First-principles data

Crystal  Space group  Case  lab value  Functional  Remark  Result
Cu2ZnSiS2Se2  Fmm2  -  -  HSE  without LO-TO splitting  highest optical phonon frequency at Γ 476 cm^-1
SrInF6  Fm-3m  -  -  r²SCAN+D3(BJ)  -  near-Fermi-level density of states (DOS, window half-width ≈ 0.2 eV) 2.295 states/eV per atom
HgBe3S3Se  R3m  -  -  PET-OMAD-S (machine-learned potential)  -  bulk modulus B 75 GPa
Al3B2As4Sb  R3m  -  -  PET-MAD-S 1.6 (machine-learned potential)  -  bulk modulus B 78 GPa
NaCl-type indium phosphide  -  ε_biax = +1% in the (110) plane  unstrained InP (zinc blende (B3), F-43m): highest zone-centre phonon 306.9 cm⁻¹ (confocal micro-Raman)  GGA-PBEsol  without LO-TO splitting  highest optical phonon frequency at Γ 174 cm^-1
Al5P2AsSb2  R3m  ε_biax = -3% in the (0001) plane  -  PET-OMat-S (machine-learned potential)  -  softest optical mode frequency at q = 0 (negative if unstable) 34.86 cm^-1
BeHg4Se5  I-4  -  -  HSE  -  computed lowest direct band-gap energy E_dir 0.584 eV
In2AlBAs4  Amm2  -  -  r²SCAN0  -  average volume per atom 22.6 Å³/atom
Ba3SrBr4I4  I4mm  -  -  r²SCAN  -  crystal density 4.819 g cm⁻³; average nearest-neighbor distance 3.303 Å; unit-cell parameter a 7.263 Å; c-axis length 17.33 Å; average distance from Ba to its 9 nearest neighbors 3.542 Å; average distance from Sr to its 9 nearest neighbors 3.498 Å
Ga2Al2N3Sb  Cm  -  -  r²SCAN  -  near-Fermi-level density of states (DOS, window half-width ≈ 0.2 eV) 0.180 states/eV per atom
VAu  Cmmm  -  -  HSE  -  near-Fermi-level density of states (DOS, window half-width ≈ 0.2 eV) 0.740 states/eV per atom; average Fermi velocity 3.432 10⁵ m/s
NaLaTiO4  P4/nmm  -  -  r²SCAN  -  static k value 25.3
In5P2AsSb2  R3m  -  -  PET-MAD-S 1.6 (machine-learned potential)  -  heat of formation -0.27 eV atom⁻¹
CdHg4S3Te2  R3m  -  -  PET-MAD-S 1.6 (machine-learned potential)  without LO-TO splitting  highest optical phonon frequency at Γ 269 cm^-1
baddeleyite-type hafnium oxide  -  -  band gap 5.9 eV  HSE  -  computed electronic band gap 5.66 eV
Ta3Pd2  I4/mmm  ε_biax = -2% in the (001) plane  -  HSE  -  softest optical mode frequency at q = 0 (negative if unstable) 105.0 cm^-1